Simulation summary

[LDA] trigonal GeSi2 (P3m1): volume = 20.2 Å³/atom
[PBE] monoclinic Hf2Nb3CN4 (Cm): volume = 11.5 Å³/atom
[LDA] orthorhombic CrWN2 (Pmm2) (remark: doubtful): volume = 8.9 Å³/atom
[MACE-MPA-0 (machine-learned potential)] B20 RhGe (P213): volume = 15.0 Å³/atom; vs measured: RhGe (Pnma): volume = 15.01 Å³/atom (diffraction)
[Stillinger-Weber (force field)] rhombohedral CdHgSTe (R3m): volume = 29.1 Å³/atom
[SevenNet-l3i5 (machine-learned potential)] tetragonal Ba4Sn2TiNbO12 (I4/mmm): volume = 14.4 Å³/atom
[PBE] monoclinic ordered Cs0.5K1.5Se3 (Cm): volume = 34.2 Å³/atom
[PBE] hexagonal TiNbN2 (P-6m2): volume = 10.4 Å³/atom
[PBEsol] simple cubic Bi (Pm-3m): volume = 33.4 Å³/atom; vs measured: Bi (R-3m): volume = 35.38 Å³/atom (diffraction)
[PET-OMat-S+D3(BJ) (machine-learned potential)] zincblende ZnS (F-43m): volume = 19.5 Å³/atom; vs measured: volume = 19.84 Å³/atom (diffraction)
[PBEsol] Ga4AlAs5 (Cm) (remark: doubtful: it relaxed to a cell whose proportions differ from the given one's by over 8%): volume = 23.0 Å³/atom
[PBEsol+D3] Al2SeS (R3m): volume = 22.5 Å³/atom
[PBEsol] orthorhombic La2Co3 (Cmce): volume = 18.1 Å³/atom; vs measured: volume = 19.59 Å³/atom (diffraction)
[PBEsol] ZrWTe8 (P422): volume = 28.9 Å³/atom
[PBEsol] monoclinic Li4Mg (C2/m): volume = 20.2 Å³/atom
[LDA] rhombohedral PbSnI6 (R3): volume = 38.5 Å³/atom